| crystal | symmetry | system | functional | remark | V/N [Å³ per atom] | expt. |
|---|---|---|---|---|---|---|
| Hf3Ti2SSe9 | #156 | - | vdW-DF2 | - | 26.5 | - |
| MgCd2Zn4O7 | #8 | -1% biaxial strain parallel to (001) | DFT (r2SCAN) | - | 10.6 | - |
| wurtzite AlP | #186 | P = 0.5 GPa | PBEsol+D3(BJ) | - | 19.9 | - |
| Ba2Cu2STeSe | #8 | +2% biaxial strain parallel to (001) | r²SCAN+D3(BJ)-ATM | - | 26.1 | - |
| SnGe3 | #115 | +1% biaxial strain parallel to (001) | DFT (r2SCAN) | - | 26.1 | - |
| BaSr2Tl3S3Cl3 | #8 | - | sX-LDA | - | 30.3 | - |
| NaAsF6 | R-3 | - | PET-OMAD-S+D3(BJ) (machine-learned potential) | - | 13.7 | - |
| hcp Ir | #194 | +2.4% biaxial strain parallel to (11-20) | MEAM (force field) | - | 14.7 | unstrained Ir (Fm-3m): volume = 14.15 Å³/atom (diffraction) |
| Tl2ZnSiTe4 | I-42m | - | SevenNet-0 (machine-learned potential) | - | 32.1 | - |
| CaZrCu2 | #123 | - | DFT (PBEsol) | - | 19.0 | - |
| CaHg2 | #74 | - | DFT (r2SCAN) | doubtful | 25.2 | - |
| Pd5Ag | P4/mmm | - | EAM (force field) | - | 15.1 | - |